Computed values

| Crystal | Space group | System | Theory | Remark | Result | lab value |
|---|---|---|---|---|---|---|
| SrPbScBiO6 | R3 | - | RS-DDH | - | calculated band gap E_g 2.80 eV | - |
| Pt7PdGe2Si6 | Pm | neutral Pt interstitial, 32-atom cell | DFT-PBEsol | - | electronic DOS in a window of about ±0.4 eV centered on the Fermi energy 0.253 states/eV per atom | - |
| BaAu2SnSb | I-4m2 | - | r2SCAN+D3(BJ)-ATM | - | electronic DOS in a window of about ±0.2 eV centered on the Fermi energy 0.339 states/eV per atom | - |
| Hf3GaN(110) | Cmcm | 6.4 Å thick film | DFT-PBEsol | - | electron work function 3.58 eV | - |
| Ga2AlAsSe3 | Cm | (010) surface, 9.7 Å film | r2SCAN+D3(BJ)-ATM | doubtful: the cell's symmetry or starting geometry may have kept it from a lower structure | ionization potential 5.43 eV | - |
| ScCoPtGa(110) | F-43m | 8.7 Å thick film | PBEsol+DMFT | - | largest persistent d-electron local moment in the paramagnet 0.582 Bohr magnetons; maximum equal-time d-shell moment 1.507 Bohr magnetons; ratio of the quasiparticle effective mass to the band mass 1.666 | - |
| Zr4TiN5(110) | I4/m | 20.1 Å thick film | vdW-DF2 | - | calculated band gap E_g 0.00 eV | - |
| Ga2Te2BrI | Cm | neutral antisite tellurium on the iodine sublattice (TeI), 36-atom simulation cell | vdW-DF2 | - | total spin moment m_s of the cell 1.013 Bohr magnetons; largest single-site spin moment (m_max) 0.358 Bohr magnetons | - |
| UPdIn | P-62m | - | HSE12 | - | electronic DOS in a window of about ±0.4 eV centered on the Fermi energy 0.406 states/eV per atom; degree of spin polarisation around E_F 8.16 %; largest single-site spin moment (m_max) 2.046 Bohr magnetons | ordered moment 1.5 μB (for U) |
| Co21Ga2B6 | Fm-3m | C substituting for B, 1 in 6 | DFT-r2SCAN | - | a-axis lattice constant 10.39 angstrom; mean dopant-site bond length (CN = 8) 2.038 angstrom; ΔV/V (per-atom volumes) -0.175 % | - |
| MnPt3 | P63/mmc | - | DFT-HSE06 | - | magnetization M 1.36 μ_B/atom | MnPt3 (Pm-3m): net moment 1.01 μB/atom (give or take 0.08, on a bulk sample) |
| cesium hexachloroosmate(110) | Fm-3m | 10.8 Å thick film | DFT-PBEsol | - | electronic DOS in a window of about ±0.2 eV centered on the Fermi energy 0.764 states/eV per atom; degree of spin polarisation around E_F -99.99 %; largest single-site spin moment (m_max) 1.465 Bohr magnetons | - |
| YAgSnTe3(010) | P21/m | 8.5 Å thick film | DFT (LDA) | - | calculated direct band gap 0.721 eV | - |
| Pt4AuCu(110) | P4/mmm | 5.9 Å thick film | DFT-HSE06 | - | calculated band gap E_g 0.00 eV | - |
| CaGaBSnO6 | R3 | - | DFT (LDA) | - | Debye temperature Θ_D from the average sound velocity 480.3 K | - |
| Ag2In2TeSe3 | C2 | - | DFT-r2SCAN | - | mass density 5.702 g/cc; average distance from each atom to its closest neighbor 2.648 angstrom; a-axis lattice constant 13.57 angstrom; b lattice parameter 6.207 angstrom; cell parameter along the c axis 6.273 angstrom; conventional unit cell angle β 116.8 degrees | - |